LDA run on B3P2As (I-4m2), +1% [100] uniaxial strain, lateral dimensions fixed finished: directionally averaged hole effective mass (harmonic mean) = 0.267 m_e, total energy per atom referenced to zero strain = 1.379 meV atom⁻¹, uniaxial tensile stress (negative in compression) = 3.766 GPa
GGA-PBE run on ordered ZnS0.6Se0.4 (R3m), uniaxially strained by -1% along [1-100] finished: volume = 21 Å³/atom
GGA-PBEsol run on Zr3BiN (Cmcm) finished: average DOS within approximately ±0.2 eV of the Fermi level = 0.651 states/eV per atom
GGA-PBEsol run on BaTeSe (Fmmm), +0.5% biaxial strain in the (010) plane finished: a = 8.831 Å, length of lattice vector b = 9.555 Å, unit cell dimension c = 9.790 Å, crystallographic density Dx = 5.530 g/cm^3, average nearest-neighbor distance = 2.885 Å, minimum distance from Te to its nearest neighbors = 2.762 Å
HSE06@PBE run on Cs2PbSnBr6 (P4/mmm), at the lattice parameters of Cs2PbSnI6 finished: calculated band-gap energy = 2.3 eV
GGA-PBE run on AlBN2 (Cm), biaxially strained by +1% in the (001) plane finished: maximum first-shell bond length around aluminum = 2.171 Å, lattice strain perpendicular to the (001) planes = -0.293 %
HSE run on MgPdTe4 (P21/c) finished: calculated band-gap energy = 0.0 eV
GGA-PBE run on PbSnSSe (P4/mmm), uniaxially strained by +2% along [110] finished: lowest optical phonon frequency at Γ (imaginary shown as negative) = -107.0 1/cm
GGA-PBEsol run on CdZnSc4O8 (F-43m) finished: VRH shear modulus G = 64.23 GPa, VRH Young's modulus = 169.5 GPa, elastic modulus C11 = 218.9 GPa, elastic modulus C12 = 125.4 GPa, elastic modulus C44 = 79.44 GPa
GGA-PBEsol run on Ga5InN6 (R3) (remark: without LO-TO splitting) finished: maximum zone-center phonon frequency (no LO-TO splitting) = 675 1/cm
GGA-PBE run on YIn4N5 (I4/m), at the lattice parameters of YSc4N5 finished: average nearest-neighbor distance = 2.253 Å, mean In-site bond distance (CN = 6) = 2.295 Å
PET-OMAD-S (machine-learned potential) run on ZrGeSi4N8 (R3m) finished: E_form = -0.9 eV atom⁻¹
GGA-PBEsol run on Li2CoCl4 (Cmmm) finished: a = 7.155 Å, crystallographic density Dx = 2.787 g/cm^3, average nearest-neighbor distance = 2.436 Å; vs measured: a = 7.139, b = 10.19, c = 3.594 Å (low temperature orthorhombic, 3.5 K, neutron powder diffraction, on the paper's own axes)
LDA run on CaTiO3 (calcium titanium oxide) (P4mm), at the lattice parameters of PbTiO3 (remark: without LO-TO splitting) finished: maximum zone-center phonon frequency (no LO-TO splitting) = 646 1/cm
GGA-PBEsol run on zinc-blende SiGe (F-43m) finished: aggregate shear-wave velocity VS = 3.801 km s⁻¹, θD^el = 450.6 K
GGA-PBE run on TiNiAl2 (I4/mmm), uniaxially strained by +3% along [001] finished: mean strain normal to the load axis = -1.395 %